Simulation summary

compound  symmetry  experimental value  functional  mean atomic volume [A^3/atom]
MnCoCuNi  Pmmm  -  PBEsol  10.9
Fe5AgPt3Ni  Pmm2, #25  -  EAM (force field)  12.7
YPo  Fm-3m, #225  volume = 30.53 Å³/atom (diffraction)  HSE06  31.4
W4Ta7Mo5  P-43m, #215  -  PBEsol  16.3
Rh7Ni  Immm  -  r²SCAN  13.5
TiWCoPt  Pmmm, #47  -  MACE-MPA-0 (machine-learned potential)  14.3
Hf4Fe2PdPtSb4  I-4, #82  -  PET-OMat-S (machine-learned potential)  20.1
SiTe2  P21/c, #14  -  HSE06+D3  34.7
HgSe  Pnma, #62  HgSe (F-43m): volume = 27.98 Å³/atom (diffraction)  r2SCAN+D3(BJ)  27.7
LaAu  Pnma  -  PBEsol  26.5
SrNi2Ge2  Fmmm, #69  -  MACE-MPA-0 (machine-learned potential)  18.1
CoNiCu3  R3m, #160  -  MACE-MPA-0 (machine-learned potential)  11.5
Ag2In2TeS3  C2  -  PBEsol  25.9
Li2ZnGeS4  C2  Li2ZnGeS4 (Pc): volume = 19.84 Å³/atom (296 K, diffraction)  PBEsol  19.7
K2NiCl5  I4mm  -  r2SCAN+rVV10  26.3
Rh2NiZn3  P-3m1, #164  -  MACE-MPA-0 (machine-learned potential)  13.3